Relaxed structures from a DFT study of Nb on Si's site in HfSiO4 (I41/amd)

They can include metastable forms and reference structures, such as a clean host or a free molecule. Learned potentials proposed many of the starting structures, and made any amorphous part.

A periodic cell (Hf16NbO64Si15, charge -5), relaxed in DD-RSH-CAM with forces of up to 0.36 eV/Å left:
96
Lattice="6.5812 -6.5812 5.9708 6.5812 6.5812 5.9708 -6.5812 -6.5812 5.9708" pbc="T T T"
O -1.239 -1.672 2.651
O 1.173 -1.707 2.664
Si -0.042 -1.685 3.72
Hf 3.215 1.583 3.782
O 3.214 -2.905 4.132
O 3.276 -0.511 4.144
O -0.082 -2.891 4.787
O -0.076 -0.501 4.809
Hf 0.026 -5.029 5.154
Si 3.193 -1.717 5.21
O 1.918 -5.156 5.419
O 4.386 -4.97 5.481
O -2.151 -4.97 5.627
O 4.456 1.596 5.644
O -4.545 -4.912 5.657
O 2.067 1.61 5.756
O 1.992 -1.669 6.267
O 4.382 -1.691 6.291
Hf 6.436 -1.947 6.647
Hf 6.562 4.927 6.65
Si -3.327 -4.997 6.719
Hf -0.094 -1.718 6.687
Si 3.288 1.628 6.764
O 6.745 -6.299 6.926
Si 4.33 -4.743 7.088
O -0.019 -3.804 7.101
O 6.508 0.392 7.068
O 6.463 2.807 7.06
O -0.056 -6.219 7.155
O -3.329 -6.234 7.753
O -3.307 -3.823 7.82
O 3.256 -3.715 7.832
O 3.28 0.414 7.818
O 3.295 2.852 7.806
O 3.559 -6.095 7.859
Nb 6.574 -4.541 7.944
Si 6.472 1.601 8.127
Hf -3.337 -8.316 8.211
Hf 3.285 -8.15 8.186
Si -0.012 -4.995 8.187
O 7.481 -2.748 8.245
Hf 3.293 -1.688 8.228
O -1.264 -1.809 8.54
O -1.249 -8.306 8.58
O 1.188 -8.253 8.585
O 1.17 -1.737 8.581
O 5.369 -1.547 8.647
O 8.049 -0.83 9.232
O 5.282 1.592 9.225
O 7.668 1.77 9.157
O -1.223 -4.991 9.26
O 1.192 -5.007 9.259
O 7.859 -5.12 9.509
O 5.31 -4.853 9.48
Si -0.036 -8.283 9.638
Si -0.069 -1.785 9.613
Si 6.708 -1.645 9.613
Hf 3.281 -4.961 9.743
Hf 3.246 1.639 9.718
Hf 9.689 1.499 9.786
O 3.224 -9.445 10.107
O 3.209 -7.049 10.132
O 3.255 -2.865 10.128
O 10.234 -0.51 10.132
O 9.779 -2.89 10.164
O 3.206 -0.46 10.152
O -0.043 -9.506 10.683
O -0.077 -7.073 10.679
O -0.036 -2.969 10.702
O -0.046 -0.583 10.658
O 6.676 -2.838 10.767
O 6.31 -0.514 10.837
Hf -0.098 -11.661 11.115
Hf 6.578 -4.968 11.149
Si 3.212 -8.261 11.201
Hf -0.042 -5.038 11.173
Si 3.256 -1.678 11.201
Si 9.89 -1.643 11.191
O 2.034 -4.98 11.62
O 4.439 -4.987 11.681
O 4.429 -8.276 12.229
O 2 -8.259 12.254
O 2.05 -1.742 12.254
O 4.439 -1.734 12.282
O 11.06 -1.738 12.294
O 8.677 -1.557 12.256
Hf 6.543 -1.669 12.602
Si 3.226 -4.997 12.724
O 6.543 -6.207 13.089
O 6.562 -3.766 13.068
O 3.218 -6.218 13.754
O 3.201 -3.77 13.751
Si 6.53 -4.98 14.137
Hf 3.027 -8.296 14.243
O 5.311 -4.964 15.163
O 7.77 -4.981 15.183

A periodic cell (Hf16NbO64Si15, charge -2, net moment 3 μB), relaxed in DD-RSH-CAM with forces of up to 0.20 eV/Å left:
96
Lattice="6.5812 -6.5812 5.9708 6.5812 6.5812 5.9708 -6.5812 -6.5812 5.9708" pbc="T T T"
O -1.21 -1.585 2.644
O 1.201 -1.603 2.644
Si -0.002 -1.606 3.717
Hf 3.164 1.646 3.76
O 3.298 -0.442 4.139
O 3.296 -2.843 4.154
O -0.017 -2.852 4.76
O 0.023 -0.473 4.868
Hf -0.028 -4.936 5.191
Si 3.294 -1.636 5.213
O -4.461 -4.936 5.581
O 2.05 -4.936 5.596
O 4.464 -4.936 5.619
O -2.092 -4.936 5.651
O 2.176 1.645 5.734
O 4.569 1.645 5.674
O 2.094 -1.636 6.285
O 4.494 -1.626 6.285
Hf 6.591 -1.691 6.632
Hf 6.591 4.982 6.633
Si -3.322 -4.936 6.713
Si 3.249 -4.936 6.663
Hf 0.004 -1.652 6.687
O 6.642 -6.202 6.825
O 6.642 -3.669 6.826
Si 3.385 1.645 6.758
O -0.03 -6.132 7.096
O -0.03 -3.739 7.096
O 6.616 0.441 7.123
O 6.616 2.85 7.122
O 3.184 -6.156 7.716
O 3.184 -3.716 7.715
O -3.354 -6.149 7.769
O -3.354 -3.723 7.769
O 3.351 0.437 7.825
O 3.351 2.854 7.825
Hf -3.318 -8.223 8.197
Hf 3.293 -8.231 8.193
Si -0.081 -4.936 8.186
Hf 3.293 -1.64 8.193
Si 6.588 1.646 8.191
Nb 6.144 -4.936 8.297
O -1.22 -8.171 8.567
O 1.211 -8.134 8.581
O -1.22 -1.701 8.567
O 1.211 -1.738 8.581
O 5.371 -1.706 8.614
O 7.782 -1.687 8.615
O -1.275 -4.936 9.251
O 1.119 -4.936 9.267
O 5.372 1.646 9.264
O 7.753 1.646 9.303
O 7.763 -4.935 9.535
Si -0.009 -8.166 9.63
Hf 3.222 -4.936 9.561
Si -0.009 -1.706 9.63
Si 6.58 -1.685 9.688
Hf 3.293 1.646 9.721
Hf 9.841 1.646 9.7
O 5.144 -4.937 9.993
O 3.298 -9.416 10.111
O 3.267 -7.016 10.067
O 3.267 -2.855 10.067
O 9.88 -2.849 10.11
O 3.297 -0.456 10.111
O 9.877 -0.447 10.125
O -0.011 -9.394 10.627
O -0.011 -0.478 10.627
O -0.008 -6.991 10.738
O -0.008 -2.881 10.738
O 6.564 -0.439 10.731
O 6.604 -2.817 10.839
Hf 0.026 -11.517 11.15
Si 3.29 -8.195 11.166
Hf 0.021 -4.936 11.191
Si 3.29 -1.677 11.166
Si 9.875 -1.654 11.184
Hf 6.629 -4.936 11.35
O 2.232 -4.936 11.563
O 2.087 -8.19 12.232
O 4.484 -8.187 12.249
O 2.086 -1.681 12.231
O 4.484 -1.684 12.249
O 4.776 -4.936 12.29
O 8.676 -1.654 12.255
O 11.075 -1.664 12.256
Hf 6.585 -1.638 12.659
Si 3.309 -4.936 12.775
O 6.763 -6.19 13.195
O 6.763 -3.681 13.195
O 3.128 -6.152 13.836
O 3.128 -3.719 13.836
Hf 3.263 -8.23 14.168
Si 6.597 -4.936 14.192
O 5.357 -4.936 15.218
O 7.807 -4.936 15.269

A periodic cell (Hf16NbO64Si15, charge -5, net moment 2 μB), relaxed in DD-RSH-CAM with forces of up to 0.18 eV/Å left:
96
Lattice="6.5812 -6.5812 5.9708 6.5812 6.5812 5.9708 -6.5812 -6.5812 5.9708" pbc="T T T"
O -1.253 -1.71 2.662
O 1.164 -1.697 2.653
Si -0.046 -1.683 3.717
Hf 3.225 1.574 3.784
O 3.211 -2.923 4.127
O 3.285 -0.524 4.146
O -0.077 -2.885 4.792
O -0.08 -0.494 4.798
Hf 0.013 -5.025 5.163
Si 3.204 -1.737 5.206
O 1.906 -5.165 5.435
O 4.385 -4.99 5.489
O -2.179 -4.954 5.626
O 4.465 1.584 5.648
O -4.591 -4.94 5.697
O 2.074 1.614 5.735
O 2.009 -1.68 6.268
O 4.407 -1.719 6.276
Hf 6.467 -1.915 6.616
Hf 6.55 4.904 6.634
Si -3.346 -4.995 6.728
Hf -0.091 -1.713 6.68
Si 3.286 1.621 6.755
O 6.577 -6.337 6.897
Si 4.352 -4.795 7.103
O -0.022 -3.804 7.1
O 6.537 0.385 7.078
O 6.456 2.791 7.051
O -0.061 -6.213 7.152
O -3.323 -6.231 7.761
O -3.344 -3.815 7.825
O 3.319 -3.722 7.834
O 3.273 0.406 7.809
O 3.281 2.839 7.808
O 3.59 -6.109 7.871
Nb 6.671 -4.537 7.879
Si 6.471 1.599 8.131
Hf -3.342 -8.323 8.211
Hf 3.286 -8.168 8.191
Si -0.001 -4.993 8.189
Hf 3.304 -1.694 8.225
O 7.454 -2.632 8.351
O -1.264 -1.817 8.531
O -1.253 -8.292 8.577
O 1.188 -8.247 8.58
O 1.174 -1.75 8.568
O 5.363 -1.546 8.633
O 5.27 1.588 9.219
O 7.655 1.806 9.167
O -1.214 -4.996 9.264
O 1.205 -5.005 9.258
O 8.086 -0.745 9.311
O 7.874 -5.141 9.478
O 5.325 -4.769 9.503
Si -0.037 -8.279 9.625
Si -0.065 -1.787 9.598
Si 6.732 -1.624 9.606
Hf 3.24 1.631 9.713
Hf 3.329 -4.956 9.755
Hf 9.658 1.465 9.802
O 3.2 -9.457 10.115
O 3.213 -7.056 10.134
O 3.234 -2.858 10.129
O 10.28 -0.523 10.145
O 9.769 -2.895 10.165
O 3.202 -0.453 10.151
O -0.03 -0.578 10.63
O -0.047 -9.507 10.662
O -0.06 -7.088 10.696
O -0.038 -2.966 10.698
O 6.697 -2.808 10.789
O 6.28 -0.498 10.832
Hf -0.113 -11.653 11.066
Hf 6.572 -4.946 11.118
Si 3.215 -8.265 11.203
Hf -0.027 -5.035 11.171
Si 3.249 -1.671 11.201
Si 9.891 -1.652 11.196
O 2.04 -4.981 11.621
O 4.444 -5.004 11.695
O 4.431 -8.28 12.227
O 1.999 -8.258 12.261
O 11.053 -1.781 12.298
O 2.043 -1.723 12.255
O 4.43 -1.736 12.282
O 8.681 -1.542 12.263
Hf 6.539 -1.661 12.591
Si 3.225 -5 12.729
O 6.549 -6.209 13.083
O 6.56 -3.763 13.064
O 3.194 -3.77 13.747
O 3.213 -6.219 13.761
Si 6.525 -4.981 14.122
Hf 3.011 -8.279 14.272
O 5.308 -4.966 15.155
O 7.761 -4.982 15.182

A periodic cell (Hf16NbO64Si15, charge -2, net moment 3 μB), relaxed in HSE06 with forces of up to 0.24 eV/Å left:
96
Lattice="6.5812 -6.5812 5.9708 6.5812 6.5812 5.9708 -6.5812 -6.5812 5.9708" pbc="T T T"
O -1.217 -1.581 2.641
O 1.208 -1.599 2.643
Si -0.002 -1.596 3.719
Hf 3.162 1.645 3.748
O 3.302 -0.434 4.134
O 3.299 -2.852 4.15
O -0.018 -2.854 4.761
O 0.028 -0.459 4.876
Hf -0.027 -4.936 5.189
Si 3.296 -1.635 5.212
O -4.469 -4.936 5.577
O -2.084 -4.936 5.648
O 2.042 -4.936 5.591
O 4.479 -4.936 5.616
O 2.167 1.645 5.72
O 4.574 1.645 5.663
O 2.087 -1.635 6.284
O 4.505 -1.625 6.286
Hf 6.593 -1.69 6.643
Hf 6.593 4.981 6.644
Si -3.323 -4.936 6.711
Si 3.251 -4.936 6.659
Hf 0.004 -1.652 6.689
O 6.654 -6.201 6.849
O 6.654 -3.671 6.85
Si 3.384 1.645 6.751
O -0.034 -6.14 7.092
O -0.034 -3.731 7.092
O 6.617 0.431 7.123
O 6.617 2.859 7.123
O 3.173 -6.172 7.703
O 3.172 -3.7 7.703
O -3.354 -6.156 7.768
O -3.353 -3.716 7.768
O 3.351 0.43 7.821
O 3.351 2.861 7.82
Hf -3.317 -8.224 8.195
Hf 3.292 -8.231 8.192
Si -0.086 -4.936 8.184
Hf 3.292 -1.641 8.191
Si 6.588 1.645 8.191
Nb 6.114 -4.936 8.308
O -1.227 -8.175 8.571
O 1.218 -8.133 8.586
O -1.227 -1.697 8.571
O 1.218 -1.739 8.586
O 5.364 -1.709 8.611
O 7.789 -1.692 8.614
O -1.288 -4.936 9.252
O 1.123 -4.936 9.264
O 5.363 1.646 9.265
O 7.761 1.646 9.306
Hf 3.228 -4.936 9.538
O 7.758 -4.935 9.509
Si -0.008 -8.172 9.637
Si -0.008 -1.7 9.637
Si 6.579 -1.694 9.69
Hf 3.293 1.646 9.719
Hf 9.841 1.646 9.696
O 5.149 -4.937 10.006
O 3.3 -9.423 10.109
O 3.268 -7.006 10.064
O 3.268 -2.866 10.064
O 9.883 -2.856 10.105
O 3.3 -0.448 10.108
O 9.88 -0.438 10.121
O -0.011 -9.408 10.64
O -0.012 -0.463 10.64
O -0.009 -6.988 10.746
O -0.009 -2.883 10.747
O 6.563 -0.436 10.731
O 6.608 -2.832 10.847
Hf 0.027 -11.517 11.158
Si 3.292 -8.192 11.164
Hf 0.029 -4.936 11.189
Si 3.292 -1.68 11.164
Si 9.877 -1.655 11.182
Hf 6.632 -4.936 11.354
O 2.218 -4.936 11.556
O 2.08 -8.188 12.233
O 2.08 -1.683 12.233
O 4.493 -8.183 12.252
O 4.784 -4.936 12.296
O 4.493 -1.688 12.252
O 8.668 -1.655 12.255
O 11.086 -1.664 12.257
Hf 6.586 -1.638 12.66
Si 3.303 -4.936 12.77
O 6.774 -6.201 13.201
O 6.774 -3.671 13.201
O 3.116 -6.161 13.832
O 3.117 -3.71 13.833
Hf 3.264 -8.229 14.165
Si 6.599 -4.936 14.195
O 5.347 -4.935 15.22
O 7.815 -4.935 15.273

A periodic cell (Hf16NbO64Si15, charge -3, net moment 2 μB), relaxed in HSE06 with forces of up to 0.31 eV/Å left:
96
Lattice="6.5812 -6.5812 5.9708 6.5812 6.5812 5.9708 -6.5812 -6.5812 5.9708" pbc="T T T"
O -1.224 -1.69 2.672
O 1.201 -1.595 2.673
Si -0.012 -1.635 3.748
Hf 3.24 1.639 3.776
O 3.379 -0.429 4.111
O 3.196 -2.834 4.177
O 0.062 -2.874 4.807
O -0.064 -0.479 4.874
Hf 0.041 -4.956 5.242
Si 3.256 -1.598 5.228
O 2.09 -5.144 5.592
O -4.481 -4.974 5.618
O -2.076 -4.975 5.659
O 4.451 -4.838 5.671
O 2.142 1.633 5.732
O 4.547 1.628 5.678
O 2.043 -1.266 6.219
O 4.485 -1.694 6.283
Si -3.303 -4.954 6.723
Hf 0.059 -1.678 6.731
Hf 6.591 -1.694 6.674
Hf 6.574 4.957 6.694
Si 3.252 -4.762 6.827
Si 3.357 1.607 6.782
O 6.724 -3.652 6.924
O 6.526 -6.214 6.994
O -0.133 -3.76 7.123
O 6.597 0.428 7.14
O 0.006 -6.167 7.152
O 2.428 -3.416 7.219
O 6.587 2.859 7.154
O -3.332 -6.164 7.794
O 3.193 -6.111 7.809
O -3.313 -3.742 7.8
O 3.332 2.848 7.828
O 3.376 0.397 7.856
Hf -3.309 -8.23 8.223
Hf 3.287 -8.192 8.213
Si -0.002 -4.942 8.23
O 4.351 -3.999 8.185
Hf 3.32 -1.848 8.162
Si 6.587 1.635 8.213
Nb 6.123 -4.927 8.439
O -1.222 -8.196 8.6
O 1.213 -8.2 8.603
O -1.209 -1.704 8.628
O 1.219 -1.631 8.622
O 5.404 -1.611 8.611
O 7.827 -1.663 8.661
O -1.225 -4.951 9.298
O 1.202 -4.924 9.315
O 5.395 1.641 9.314
O 7.803 1.631 9.28
O 7.799 -4.9 9.494
Si -0.005 -8.197 9.666
Si 0.01 -1.661 9.688
Si 6.589 -1.66 9.702
Hf 3.3 1.588 9.717
Hf 3.462 -4.999 9.818
Hf 9.86 1.627 9.797
O 3.287 -9.476 10.139
O 3.301 -7.068 10.138
O 3.243 -2.891 10.139
O 9.899 -2.875 10.142
O 9.923 -0.472 10.117
O 3.291 -0.459 10.155
O -0.005 -9.427 10.679
O -0.013 -0.446 10.734
O 0.002 -7.01 10.765
O 0.003 -2.861 10.782
O 6.538 -2.859 10.797
O 6.573 -0.452 10.788
Hf -0.004 -11.499 11.246
Si 3.311 -8.274 11.214
Hf 0.027 -4.94 11.193
Si 3.273 -1.671 11.2
Si 9.873 -1.659 11.207
Hf 6.62 -4.98 11.272
O 2.077 -4.961 11.683
O 4.506 -4.952 11.707
O 4.519 -8.266 12.289
O 2.1 -8.213 12.281
O 2.071 -1.679 12.288
O 4.485 -1.679 12.28
O 8.649 -1.681 12.262
O 11.067 -1.652 12.295
Hf 6.569 -1.655 12.679
Si 3.278 -4.951 12.76
O 6.523 -6.178 13.185
O 6.566 -3.715 13.172
O 3.292 -6.172 13.814
O 3.279 -3.726 13.815
Hf 3.307 -8.249 14.191
Si 6.563 -4.946 14.229
O 7.803 -4.95 15.263
O 5.351 -4.93 15.3

A periodic cell (Hf16NbO64Si15, charge -3, net moment 2 μB), relaxed in DD-RSH-CAM with forces of up to 0.17 eV/Å left:
96
Lattice="6.5812 -6.5812 5.9708 6.5812 6.5812 5.9708 -6.5812 -6.5812 5.9708" pbc="T T T"
O -1.219 -1.68 2.675
O 1.192 -1.593 2.674
Si -0.014 -1.635 3.747
Hf 3.243 1.643 3.786
O 3.366 -0.433 4.117
O 3.208 -2.822 4.174
O 0.048 -2.87 4.8
O -0.051 -0.494 4.884
Hf 0.04 -4.953 5.24
Si 3.256 -1.598 5.228
O 2.095 -5.129 5.593
O -4.474 -4.971 5.62
O -2.082 -4.971 5.666
O 4.44 -4.842 5.669
O 2.155 1.628 5.743
O 4.543 1.628 5.682
O 2.046 -1.305 6.22
O 4.477 -1.688 6.283
Si -3.305 -4.953 6.725
Hf 0.053 -1.679 6.73
Hf 6.591 -1.691 6.662
Hf 6.572 4.96 6.686
Si 3.261 -4.772 6.833
Si 3.362 1.608 6.788
O 6.716 -3.645 6.887
O 6.505 -6.207 6.967
O -0.114 -3.765 7.123
O 6.598 0.438 7.141
O 0.002 -6.156 7.151
O 2.457 -3.433 7.237
O 6.587 2.854 7.156
O -3.338 -6.156 7.795
O 3.192 -6.113 7.809
O -3.316 -3.748 7.801
O 3.336 2.843 7.831
O 3.374 0.406 7.858
Hf -3.312 -8.229 8.222
Hf 3.287 -8.194 8.214
Si -0.005 -4.94 8.23
O 4.365 -4.035 8.193
Hf 3.321 -1.862 8.16
Si 6.587 1.637 8.212
Nb 6.158 -4.914 8.426
O -1.218 -8.187 8.596
O 1.204 -8.191 8.598
O -1.206 -1.705 8.627
O 1.211 -1.649 8.62
O 5.412 -1.63 8.613
O 7.819 -1.669 8.662
O -1.225 -4.947 9.292
O 1.185 -4.929 9.317
O 5.4 1.637 9.31
O 7.794 1.634 9.28
O 7.796 -4.885 9.528
Si -0.007 -8.188 9.658
Si 0.008 -1.669 9.682
Si 6.59 -1.658 9.703
Hf 3.305 1.587 9.72
Hf 3.468 -5 9.825
Hf 9.857 1.628 9.801
O 3.286 -9.466 10.14
O 3.3 -7.072 10.142
O 3.256 -2.885 10.143
O 9.897 -2.867 10.147
O 9.915 -0.478 10.121
O 3.291 -0.462 10.161
O -0.008 -9.411 10.663
O -0.007 -0.459 10.72
O -0.002 -7.011 10.759
O -0.001 -2.858 10.78
O 6.54 -2.849 10.799
O 6.575 -0.455 10.784
Hf -0.004 -11.497 11.232
Si 3.308 -8.273 11.214
Hf 0.029 -4.938 11.192
Si 3.273 -1.669 11.2
Si 9.872 -1.658 11.208
Hf 6.627 -4.987 11.293
O 2.084 -4.957 11.683
O 4.499 -4.956 11.718
O 4.507 -8.265 12.288
O 2.103 -8.216 12.277
O 2.075 -1.677 12.284
O 4.476 -1.677 12.28
O 8.656 -1.679 12.261
O 11.061 -1.652 12.291
Hf 6.567 -1.65 12.677
Si 3.274 -4.951 12.762
O 6.535 -6.173 13.192
O 6.567 -3.719 13.176
O 3.284 -6.164 13.815
O 3.273 -3.733 13.813
Hf 3.304 -8.25 14.191
Si 6.566 -4.944 14.23
O 5.357 -4.932 15.294
O 7.797 -4.946 15.263

A periodic cell (Hf16NbO64Si15, atomic moments summing to 0.8 μB), relaxed in r2SCAN:
96
Lattice="6.5812 -6.5812 5.9708 6.5812 6.5812 5.9708 -6.5812 -6.5812 5.9708" pbc="T T T"
O 1.202 -1.602 2.63
O -1.224 -1.62 2.662
Si 0.002 -1.635 3.727
Hf 3.335 1.654 3.793
O 3.279 -2.846 4.136
O 3.293 -0.418 4.157
O 0.005 -2.862 4.796
O 0.051 -0.434 4.828
Hf 0 -4.936 5.223
Si 3.294 -1.641 5.223
O -4.503 -4.986 5.621
O -2.074 -4.94 5.649
O 2.073 -4.929 5.649
O 4.502 -4.885 5.619
O 2.089 1.631 5.744
O 4.527 1.648 5.659
O 2.089 -1.656 6.31
O 4.517 -1.641 6.289
Si -3.3 -4.938 6.72
Si 3.3 -4.933 6.719
Hf 0.008 -1.658 6.7
Hf 6.589 -1.599 6.652
Hf 6.573 4.895 6.653
Si 3.326 1.641 6.764
O 6.426 -6.245 6.89
O 6.733 -3.62 6.887
O -0.002 -6.146 7.113
O 0.001 -3.724 7.114
O 6.585 0.44 7.137
O 6.577 2.856 7.138
O 3.313 -6.159 7.784
O -3.33 -6.138 7.816
O -3.316 -3.712 7.785
O 3.333 -3.734 7.816
O 3.347 0.417 7.827
O 3.332 2.861 7.832
Hf -3.305 -8.212 8.207
Hf 3.291 -8.224 8.208
Si 0 -4.935 8.195
Nb 6.582 -4.932 8.208
Hf 3.304 -1.659 8.209
Si 6.581 1.647 8.221
O -1.229 -8.169 8.59
O 1.214 -8.184 8.585
O -1.216 -1.684 8.587
O 1.229 -1.7 8.59
O 5.378 -1.682 8.6
O 7.804 -1.668 8.632
O -1.208 -4.931 9.279
O 1.209 -4.939 9.279
O 5.37 1.644 9.303
O 7.792 1.647 9.303
O 5.269 -5.096 9.526
O 7.894 -4.785 9.529
Si -0.006 -8.191 9.653
Si 0.005 -1.678 9.653
Si 6.578 -1.654 9.697
Hf 3.304 1.637 9.719
Hf 9.858 1.655 9.716
Hf 3.247 -4.943 9.764
O 3.278 -9.449 10.128
O 3.254 -7.015 10.115
O 3.288 -2.871 10.127
O 9.907 -2.855 10.115
O 3.3 -0.443 10.108
O 9.882 -0.421 10.128
O -0.015 -9.427 10.672
O 0.015 -0.443 10.674
O 0.001 -6.989 10.757
O -0.002 -2.88 10.758
O 6.529 -2.858 10.794
O 6.576 -0.428 10.768
Hf 0 -11.516 11.094
Si 3.289 -8.225 11.194
Hf 0.001 -4.934 11.193
Si 3.287 -1.648 11.194
Si 9.872 -1.646 11.194
Hf 6.581 -4.936 11.293
O 2.054 -4.936 11.63
O 4.492 -4.919 11.713
O 2.08 -8.19 12.272
O 4.513 -8.216 12.259
O 8.648 -1.657 12.259
O 11.082 -1.679 12.273
O 2.063 -1.648 12.26
O 4.492 -1.635 12.28
Si 3.256 -4.929 12.734
Hf 6.571 -1.631 12.669
O 6.582 -6.164 13.122
O 6.579 -3.706 13.122
O 3.251 -6.15 13.801
O 3.235 -3.706 13.797
Hf 3.289 -8.227 14.179
Si 6.581 -4.935 14.179
O 5.352 -4.933 15.236
O 7.81 -4.937 15.235
